Calculated properties

ZrMo3N4 [Pm-3m] was studied in DFT (r2SCAN), where its average 400–700 nm optical absorption per particle volume for a small spherical nanoparticle in water equals 21.1 μm² per μm³.
Within r2SCAN+rVV10, P4S3 (tetraphosphorus trisulfide) [Pnma] is found to have an E_f of -0.15 eV per atom. When P4S3 (A) is measured, the formation enthalpy is -53.5 kcal/mol (298 K).
Within r2SCAN+rVV10, ordered CdSe0.75S0.25 [Pmm2] is found to have a G of 15 GPa and an elastic modulus of 41 GPa.
Ba2MgO3 [C2/c] was studied in G0W0@r2SCAN, with spin-orbit coupling where it matters, at 300 K, where its G0W0 hole density-of-states effective mass equals 4.36 m_0.
Within DFT (r2SCAN), the (102) surface of HfTe4 [P21/m] is found to have an E_surf of 0.11 J/m².
the (111) Sn6SiO8 surface [F-43m] was studied in DFT (r2SCAN), where its E_surf equals 0.49 J/m².
Within DFT (r2SCAN), V2As24O41 [P222] is found to have a net magnetization of 0.00 Bohr magnetons per atom.
Within DD-r2SCANH with spin-orbit coupling, K3AuTe [Cmcm] is found to have a theoretical band gap of 2.96 eV.
Sc2TeSe2 [Immm] was studied in r2SCAN+rVV10, where its density ρ equals 4.70 g/cc, its decomposition energy (negative if stable) equals 33 meV atom⁻¹ and its cohesive energy equals 5.03 eV per atom.
Within r2SCAN+rVV10, the (001) surface of Pb2IClF2 [P4/nmm] is found to have a valence band maximum below the vacuum level of 6.84 eV.
Within DFT (r2SCAN), Zn3BeS4 [R3m] is found to have a r2SCAN high-frequency relative permittivity of 5.30.
Within DFT (PBEsol), YAu2Si2 [I4/mmm] is found to have a density ρ of 9.94 g/cc, a decomposition energy (negative if stable) of -21 meV atom⁻¹ and a density of states at the Fermi level of 0.24 per eV per atom.
Within r2SCAN+U, MgMn2(PO4)2F2 [P-1] is found to have an E_f of -2.59 eV per atom.
Within r2SCAN+rVV10, NiInSb [F-43m] is found to have a V/N of 19.8 Å³/atom.
Within hybrid DFT (HSE06), Hg2GeSe4 [I-4] is found to have a theoretical smallest valence-to-conduction band separation at the same k-point of 1.24 eV. Experiment gives it a band gap of 1.17 eV (powder, UV-vis diffuse reflectance).
Ca2VO3 [P-3m1] was studied in DFT (r2SCAN), where its net magnetization equals 0.00 Bohr magnetons per atom.
Within r2SCAN+rVV10, the (101) surface of Ba2VS4 [P21/m] is found to have an E_surf of 0.48 J/m².
Within DD-RSH-CAM with spin-orbit coupling, AsSe2 [P21] is found to have a theoretical energy by which the lowest direct gap exceeds the band gap with the DD-RSH-CAM functional of 0.05 eV.
Within r2SCAN+rVV10, CaPt3Ge [P4/nmm] is found to have a spin polarization P of the electric current (P < 0 for minority spin) of 0.00 %, an RMS Fermi velocity vF,rms of 5.30 10⁵ m/s, a lowest intraband plasma frequency over all polarization directions of 2.61 eV, a product of bulk resistivity and electron mean free path of 29.7 10⁻¹⁶ Ω m², a (ρλ)_min (best transport axis) of 20.0 10⁻¹⁶ Ω m² and a ρλ along the worst axis of 39.3 10⁻¹⁶ Ω m².
Within Boltzmann equation in r2SCAN, Cu2CdSiTeS3 [Pmn21] (temperature: 300) is found to have an average κL at 300 K (BTE, r2SCAN) of 3.21 W/m·K, a r2SCAN phonon thermal conductivity κph in the direction of poorest heat conduction at 300 K of 2.62 W/m·K, a maximum-to-minimum directional phonon thermal conductivity ratio at 300 K from the r²SCAN functional of 1.38, a mean relative phonon linewidth at 300 K (r2SCAN) of 3.4 % and an off-diagonal fraction κOD/κL at 300 K (BTE, r2SCAN) of 3.19 %.
Sr2Zn3Ge [Cm] (wavelength: 1000, thickness: 10) was studied in r2SCAN, for the best-conducting or the mean polarisation (remark: above a zero of ε1 at 0.82 eV that is too damped to count), where its ħω_p of the lowest plasmon (most conductive polarisation or polarisation average) equals 11.52 eV.
Within hybrid DFT (HSE06), Sr5Sn2As6 [Pbam] is found to have a theoretical smallest valence-to-conduction band separation at the same k-point of 0.73 eV.
Within DFT (PBEsol), TiVSnC [P63mc] is found to have a G of 93 GPa and an elastic modulus of 232 GPa.
Within RPBE, the (001) Mg2Pd2Ga surface [Immm] (remark: on (001), next to Pd) is found to have a dissociative adsorption barrier of gas-phase H2 (RPBE) of 1.05 eV, a RPBE transition-state energy for H2 dissociation of 1.05 eV and a dissociative chemisorption energy of H2 with fragments on neighbouring sites at the RPBE level of 0.49 eV.
Within DFT (r2SCAN), the (001) surface of CsNbS5 [P21/c] is found to have a valence band maximum below the vacuum level of 4.52 eV.
C16 Zr2Ni [I4/mcm] was studied in DFT (PBEsol), where its electron-phonon resistivity at 300 K equals 68.4 μΩ-cm.
Within DFT (r2SCAN), the (0001) ordered Mo2Ga0.5Al0.5C surface [P-6m2] is found to have an E_surf of 2.36 J/m².
Within hybrid DFT (HSE06), BiInO3 [Pna21] is found to have a theoretical band gap of 4.18 eV.
Pb3GeO8 [Immm] (temperature: 300) was studied in hybrid DFT (HSE06), where its lattice thermal conductivity along the most conductive direction at 300 K from the Boltzmann transport equation with HSE06 equals 10.07 W/m·K, its average isotopically pure lattice thermal conductivity at 300 K (BTE, HSE06) equals 8.08 W/m·K, its four-phonon scattering rate normalized to the total rate for heat-carrying phonons at 300 K (BTE at the HSE06 level) equals 9.9 %, its phonon mean-free-path at a normalised accumulated thermal conductivity of 0.5 at 300 K (Peierls–Boltzmann equation, HSE06) equals 23.5 nm, its 300 K lattice thermal conductivity (LTC) along a from the Peierls–Boltzmann equation using HSE06 equals 10.07 W/m·K and its HSE06-BTE κl ∥ b at 300 K equals 6.54 W/m·K.
Within DFT (r2SCAN), Pt2AuPb4 [R-3m] is found to have a G of 22 GPa and an elastic modulus of 61 GPa.
NbO(AsO4) [P4/n] was studied in DFT (r2SCAN), where its r2SCAN-BTE κl ∥ a at 300 K equals 10.86 W/m·K, its phonon thermal conductivity along b at 300 K from r²SCAN Boltzmann transport calculations equals 10.86 W/m·K, its phonon thermal conductivity along the c axis at 300 K from r2SCAN Boltzmann transport calculations equals 5.81 W/m·K, its MFP below which phonons contribute 50% of κ_lat at 300 K (r²SCAN, BTE) equals 35.1 nm, its average LTC at 300 K excluding isotope scattering, from r2SCAN Boltzmann transport calculations equals 9.19 W/m·K and its 4ph scattering rate Γ_4ph normalised by the total rate for heat-carrying modes at 300 K (BTE with r2SCAN force constants) equals 6.0 %.
Rb2In2As2O [C2/m] was studied in DD-r2SCANH with spin-orbit coupling, where its DD-r2SCANH minimum direct gap minus fundamental gap equals 0.00 eV.